Compound	Space group	Method	Result	measured
NaSnBr₃	#161	r2SCAN+rVV10	computed band gap 2.7 eV	-
Mg₂GeO₄	#227	HSE06	volume 10 Å^3/atom	volume 10.01 Å³/atom (diffraction)
LiAgTe	F-43m	r2SCAN+rVV10	magnetic moment 0.0 μB per atom	-
Mg(ClO2)2	P-1	r2SCAN+rVV10	static dielectric constant κ 6	-